First-principles data

With GGA-PBE, we obtain for Ge<sub>2</sub>N<sub>2</sub>O in Cmc2<sub>1</sub> ((001) in-plane biaxial strain of +1%) a longest O bond length in the first coordination shell of 1.797 Å and a strain perpendicular to the (001) plane of -0.213 %.
Calculations on lanthanum copper oxyselenide (LaCuOSe) in P4/nmm (+3% biaxial strain parallel to (001), zero out-of-plane strain) with GGA-PBEsol yield a strain-induced change in total energy of 19.87 meV/atom and a half-trace of the in-plane stress tensor (compression negative) of 5.815 GPa.
With GGA-PBEsol, we obtain for Nb<sub>2</sub>TaP<sub>3</sub> in Cm (under +3% shear between [001] and [010]) a strain-induced change in total energy of 8.927 meV/atom and a shear stress of 6.122 GPa.
Calculations on Al<sub>2</sub>GaInP<sub>4</sub> in R3m ((0001) in-plane biaxial strain of -2%) with GFN1-xTB (tight binding) yield a strain-induced change in total energy of 8.553 meV/atom and a half-trace of the in-plane stress tensor (compression negative) of -3.103 GPa.
Calculations on AlB<sub>7</sub>P<sub>8</sub> in Pmm2 with r²SCAN+D3(BJ) yield a theoretical band-gap energy of 0.39 eV.
Calculations on B2 ruthenium monosilicide (-3% uniaxial deformation along [001]) with GGA-PBEsol yield a strain-induced change in total energy of 17.52 meV/atom and an axial stress under uniaxial loading (tensile positive) of -15.11 GPa.
In experiments on NiK2As2 (Cmcm), the volume is 26.32 Å³/atom (diffraction). Calculations on NiK<sub>2</sub>As<sub>2</sub> in Cmcm with DFT-LDA yield an average volume per atom of 24.3 Å^3/atom.
With GFN1-xTB (tight binding), we obtain for SnSi<sub>2</sub> in I-4m2 ((110) in-plane biaxial strain of -1.6%) a frequency of the lowest Γ-point optical mode (negative values denote imaginary frequencies) of 25.91 cm-1.
Calculations on clinopyroxene magnesium metagermanate in C2/c (+1.2% uniaxial deformation along [001]) with DFT-LDA yield an electron effective mass of 0.35 m_e.
With GGA-PBE, we obtain for ZrGeSiO<sub>6</sub> in P2 an electron effective mass of 0.79 m_e.
Calculations on BaPbAl4Te8 in P422 with GGA-PBE yield a lattice parameter a of 8.461 Å, a length of lattice vector c of 6.751 Å, a D<sub>calc</sub> of 5.061 g/cm3, a mean nearest-neighbor separation of 2.782 Å, a shortest Al nearest-neighbour distance of 2.651 Å and a longest Al bond length in the first coordination shell of 2.665 Å.
Calculations on an ultrathin sheet of Sn<sub>2</sub>GeSe<sub>6</sub> (strained +6% along both in-plane axes) with DFT-LDA yield a frequency of the lowest Γ-point optical mode (negative values denote imaginary frequencies) of 55.78 cm-1.